First-principles data

Calculations on Pt<sub>Au</sub> (5-fold site) in Sr<sub>2</sub>Au<sub>3</sub>Sn<sub>4</sub>Ge [C222] (1 out of 9) with r2SCAN yield a length of lattice vector a of 6.715 Å, a b-axis length of 6.678 Å, a length of lattice vector c of 11.26 Å, a mean dopant–neighbour distance over the 5 closest atoms of 2.681 Å and a lattice volume change on a per-atom basis of -0.797 %.

Calculations on In<sub>3</sub>PSb<sub>2</sub> [P-3m1] with r2SCAN yield a length of lattice vector a of 4.070 Å and a length of lattice vector c of 10.73 Å.

Calculations on Ta<sub>Ca</sub> (next to 6 Ge) in CaInGe [P6<sub>3</sub>/mmc] (doped with 6.25% tantalum) with r2SCAN yield a length of lattice vector a of 4.417 Å, a length of lattice vector c of 17.86 Å, a mean dopant–neighbour distance over the 6 closest atoms of 2.813 Å and a lattice volume change on a per-atom basis of -0.580 %.

Calculations on Cs substituting for K in K2Pt [Fm-3m] (1 in 16) with r2SCAN yield a length of lattice vector a of 7.585 Å, a mean dopant–neighbour distance over the 4 closest atoms of 3.317 Å and a lattice volume change on a per-atom basis of 1.529 %.

Calculations on Mg<sub>Ca</sub> in CaCu<sub>3</sub>Se<sub>3</sub> [R-3] (1 out of 4) with r2SCAN yield a length of lattice vector a of 6.869 Å, a length of lattice vector c of 20.40 Å, a mean dopant–neighbour distance over the 6 closest atoms of 2.804 Å and a lattice volume change on a per-atom basis of -1.960 %.

With r2SCAN, we obtain for NbNiAl<sub>2</sub> [I-4m2] a length of lattice vector a of 3.784 Å, a length of lattice vector c of 8.116 Å, a density ρ of 5.873 g/cc, a mean nearest-neighbour distance of 2.676 Å and a minimum atomic pair distance r<sub>min</sub> of 2.676 Å.

With HSE06, we obtain for SrLuCuSe3 [Cmcm] a length of lattice vector a of 4.061 Å, a b-axis length of 13.54 Å and a length of lattice vector c of 10.47 Å. Measurements on it find a = 4.05, b = 13.457, c = 10.402 Å (on the paper's own axes).

With HSE06+D3, we obtain for Sb<sub>2</sub>AsS<sub>2</sub> [C2/m] a length of lattice vector a of 10.79 Å, a b-axis length of 3.933 Å and a length of lattice vector c of 12.47 Å.

Calculations on MgAg<sub>2</sub>GeSe<sub>4</sub> [I-4] with r2SCAN yield a length of lattice vector a of 6.029 Å and a length of lattice vector c of 11.37 Å.

Calculations on a (11-20) slab of AuBi<sub>2</sub>As (approximately 10 Å thick, indexed in the unit cell of the ordered structure) with PBEsol yield a length of lattice vector a of 7.126 Å, a b-axis length of 7.332 Å, a mean nearest-neighbour distance of 2.822 Å and a thickness between the outermost atoms of 8.331 Å.

With r2SCAN, we obtain for Li<sub>W</sub> in WP<sub>2</sub> [Cmc2<sub>1</sub>] (doped with 25% lithium) a length of lattice vector a of 3.147 Å, a b-axis length of 11.36 Å, a length of lattice vector c of 5.078 Å, a mean dopant–neighbour distance over the 7 closest atoms of 2.590 Å and a lattice volume change on a per-atom basis of 2.312 %.

Calculations on Ag<sub>Pd</sub> in Pd<sub>2</sub>Sn<sub>4</sub>Sb [R-3m] (1 out of 8) with r2SCAN yield a length of lattice vector a of 4.519 Å, a length of lattice vector c of 29.04 Å, a mean dopant–neighbour distance over the 8 closest atoms of 2.915 Å and a lattice volume change on a per-atom basis of 1.373 %.